First-principles data

When rhombohedral AgTlSe$_{2}$ in R$\bar{3}$m, rhombohedral (+2.4% biaxial strain parallel to (11$\bar{2}$0)) is calculated with DFT-PBEsol (remark: without LO-TO splitting), the highest Γ-point phonon frequency is 146 1/cm.

When tetragonal Ta$_{2}$PdSb$_{3}$ in P$\bar{4}$m2, tetragonal (with the lattice vectors of Zr$_{2}$PdSb$_{3}$) is calculated with DFT-r2SCAN (remark: without LO-TO splitting), the highest Γ-point phonon frequency is 155 1/cm.

When tetragonal Ti$_{3}$Pt$_{4}$ in I4/mmm, tetragonal (ε_[100] = +0.8%, uniaxial) is calculated with DFT-HSE06 (remark: without LO-TO splitting), the highest Γ-point phonon frequency is 288 1/cm.

We ran MACE-MPA-0 (machine-learned potential) on orthorhombic SnGe$_{4}$Si in Imm2, orthorhombic (external pressure of 1.5 GPa) (remark: without LO-TO splitting) and found that its highest Γ-point phonon frequency is 341 1/cm.

When monoclinic Tl$_{2}$TiBr$_{6}$ in C2/m, monoclinic is calculated with DFT-HSE06 (remark: without LO-TO splitting), the highest Γ-point phonon frequency is 253 1/cm.

When tetragonal Sr$_{3}$Ga$_{2}$S$_{6}$ in I4/mmm, tetragonal is calculated with DFT-r2SCAN (remark: without LO-TO splitting), the highest Γ-point phonon frequency is 409 1/cm.

We ran DFT-PBEsol on Nb2AsP in R3m (remark: without LO-TO splitting) and found that its highest Γ-point phonon frequency is 386 1/cm.

We ran PET-OMAD-S (machine-learned potential) on rhombohedral Ga$_{4}$PAs$_{2}$Sb in R3m, rhombohedral (remark: without LO-TO splitting) and found that its highest Γ-point phonon frequency is 348 1/cm.

When IrCoZnGa in F-43m is calculated with DFT-HSE06 (remark: without LO-TO splitting), the highest Γ-point phonon frequency is 231 1/cm.

We ran Stillinger-Weber (force field) on Cd4Hg2S4TeSe in P1 (+4.5% biaxial strain in the (001) plane, other dimensions held) (remark: without LO-TO splitting) and found that its highest Γ-point phonon frequency is 333 1/cm.

We ran MACE-MPA-0 (machine-learned potential) on ZnMoO4 in P2/c (+3% uniaxial strain along [001]) (remark: without LO-TO splitting) and found that its highest Γ-point phonon frequency is 816 1/cm. Experimentally, unstrained ZnMoO4 (P2/c) has a highest zone-centre phonon of 878 cm⁻¹ (powder, FT-Raman).

When B1 cadmium(II) oxide (+2.4% biaxial strain parallel to (001)) is calculated with DFT-r2SCAN (remark: without LO-TO splitting), the highest Γ-point phonon frequency is 329 1/cm. As measured, unstrained CdO (rocksalt, Fm-3m) has a highest zone-centre phonon of 262 cm⁻¹ (infrared measurements).

When monoclinic Ga$_{4}$Te$_{3}$Se in Pm, monoclinic (applied [100]–[010] shear of +1.5%) is calculated with r²SCAN+D3(BJ) (remark: without LO-TO splitting), the highest Γ-point phonon frequency is 291 1/cm.

We ran MACE-MPA-0 (machine-learned potential) on monoclinic nickel(II) tungstate in P2/c, monoclinic (+0.75% biaxial strain parallel to (010)) (remark: not the ground state; without LO-TO splitting) and found that its highest Γ-point phonon frequency is 828 1/cm. As measured, unstrained NiWO4 (monoclinic wolframite, P2/c) has a highest zone-centre phonon of 892 cm⁻¹ (single crystal, 300 K, polarized Raman scattering).

When tetragonal vanadium phosphide in I4$_{1}$md, tetragonal is calculated with DFT-r2SCAN (remark: without LO-TO splitting), the highest Γ-point phonon frequency is 408 1/cm.

When TiIr5P in P4/mmm is calculated with DFT-HSE06 (remark: without LO-TO splitting), the highest Γ-point phonon frequency is 378 1/cm.

We ran PET-OMAD-S (machine-learned potential) on CaLaSbTe in R3m (remark: without LO-TO splitting) and found that its highest Γ-point phonon frequency is 180 1/cm.

We ran DFT-r2SCAN on orthorhombic Al$_{4}$P$_{3}$Sb in Amm2, orthorhombic (ε_[100] = -1.2%, uniaxial) (remark: without LO-TO splitting) and found that its highest Γ-point phonon frequency is 434 1/cm.

When monoclinic Zn$_{3}$Sn$_{2}$SiP$_{6}$ in C2, monoclinic (with the lattice vectors of Zn$_{3}$SiGe$_{2}$P$_{6}$) is calculated with DFT-r2SCAN (remark: without LO-TO splitting), the highest Γ-point phonon frequency is 531 1/cm.

When tetragonal Sn$_{2}$PbSi in I$\bar{4}$2d, tetragonal (ε_[110] = +2%, uniaxial) is calculated with DFT-r2SCAN (remark: without LO-TO splitting), the highest Γ-point phonon frequency is 318 1/cm.

We ran DFT (LDA) on cubic Ru$_{2}$GaAl in Fm$\bar{3}$m, cubic (with the lattice vectors of Co$_{2}$GaAl) (remark: without LO-TO splitting) and found that its highest Γ-point phonon frequency is 430 1/cm.

When monoclinic Sr$_{5}$CaAg$_{4}$Hg$_{2}$ in C2/m, monoclinic (with the lattice vectors of Sr$_{5}$CaAg$_{4}$Zn$_{2}$) is calculated with DFT-r2SCAN (remark: without LO-TO splitting), the highest Γ-point phonon frequency is 156 1/cm.

When hexagonal ruthenium monoboride in P6$_{3}$/mmc, hexagonal is calculated with PBEsol+SOC (remark: without LO-TO splitting), the highest Γ-point phonon frequency is 559 1/cm.

We ran DFT-r2SCAN on monoclinic Fr$_{2}$Li$_{3}$I$_{2}$Br$_{3}$ in C2/m, monoclinic (remark: without LO-TO splitting) and found that its highest Γ-point phonon frequency is 336 1/cm.

We ran DFT-HSE06 on tetragonal Pd$_{7}$Tl in I4/mmm, tetragonal (remark: without LO-TO splitting) and found that its highest Γ-point phonon frequency is 197 1/cm.

We ran PET-OMAD-S (machine-learned potential) on orthorhombic KSnH in Ama2, orthorhombic (remark: without LO-TO splitting) and found that its highest Γ-point phonon frequency is 1439 1/cm.

We ran GAM on MgPbP2 in I-42d (remark: without LO-TO splitting) and found that its highest Γ-point phonon frequency is 332 1/cm.

We ran DFT-PBEsol on rhombohedral InBP$_{2}$ in R3m, rhombohedral (remark: without LO-TO splitting) and found that its highest Γ-point phonon frequency is 719 1/cm.

When tetragonal BaAu$_{2}$Te$_{2}$ in I4/mmm, tetragonal is calculated with PET-OMat-S+D3(BJ) (machine-learned potential) (remark: without LO-TO splitting), the highest Γ-point phonon frequency is 131 1/cm.

We ran DFT-PBEsol on Sc2RuAl in Fm-3m (remark: without LO-TO splitting) and found that its highest Γ-point phonon frequency is 322 1/cm.

When antiperovskite Sc$_{3}$InN in Pm$\bar{3}$m, cubic (ε_[111] = -2%, uniaxial) is calculated with DFT-PBEsol (remark: without LO-TO splitting), the highest Γ-point phonon frequency is 501 1/cm.

When rhombohedral TiMo$_{6}$ in R$\bar{3}$m, rhombohedral is calculated with DFT-PBEsol (remark: without LO-TO splitting), the highest Γ-point phonon frequency is 284 1/cm.